3R-MoSe2 in R3m, no. 160 by PBEsol+DMFT → highest long-lived on-site d-electron moment in the paramagnetic (PM) phase 0.021 μB, maximum equal-time d-shell moment 1.756 μB
zinc-blende ZnS in F-43m by r2SCAN+D3(BJ) → average volume per atom 19.3 Å3/atom; vs experiment: volume 19.78 Å³/atom (diffraction)
D022 TaAl3 in I4/mmm by HSE06 → E_f -0.40 eV atom⁻¹; vs experiment: formation enthalpy -95.3 kJ/mol (298 K, Knudsen effusion mass spectrometry)
Pb3Se2I2 in C2/m, no. 12 by PET-MAD-S 1.6 (machine-learned potential) → average volume per atom 37.8 Å3/atom
Pb2SeS in P4/mmm, no. 123, superlattice with a 3 + 3 repeat by HISS → calculated energy band gap 0.84 eV; vs experiment: PbS0.5Se0.5 (alloy, Fm-3m): band gap 0.33 eV (300 K)
GdScCu4 in Pmna, no. 53, superlattice with a 2 + 2 repeat by PBEsol → compression modulus 99 GPa
NaAgCd2In2S6 in Pm, no. 6, superlattice with a 1 + 1 repeat by r²SCAN → average volume per atom 25.6 Å3/atom
Mn3Ni in P-6m2, no. 187 by BEEF-vdW → DOS within ~0.4 eV of EF 1.442 states/eV per atom